| formula | symmetry | case | theory | result | measured |
|---|---|---|---|---|---|
| C8H18N2O4 | C2/m, no. 12 | at 1 GPa | HSE06+D3(BJ) | computed Eg^dir 6.949 eV | - |
| scheelite-type CaMoO4 | I41/a, no. 88 | at 4 GPa | DFT-PBEsol | computed Eg^dir 3.325 eV | CaMoO4 (tetragonal scheelite, I41/a) at ambient pressure: band gap = 3.79 eV (powder, UV-vis diffuse reflectance) |
| NaBrF6 | R-3m, no. 166 | - | DD-r2SCANH | computed Eg^dir 7.600 eV | - |
| ordered Cd0.5Hg0.5S0.75Se0.25 | Pm, no. 6 | - | rSCAN | computed Eg^dir 0.352 eV | - |
| Cs3Na6SbAs2O12 | I222, no. 23 | sheared by +4.5% between the [010] and [001] axes | DFT-HSE06 | computed Eg^dir 4.635 eV | - |
| MgBeZn2S4 | I-42m | - | DFT-HSE06 | computed Eg^dir 4.148 eV; direction-averaged hole mass mh (harmonic mean) 0.480 m_0 | - |
| AgPS | Pnma, no. 62 | - | DFT-HSE06 | computed Eg^dir 1.033 eV | - |
| C10H10Br4N2Pt | C2/m, no. 12 | - | HISS | computed Eg^dir 2.293 eV | - |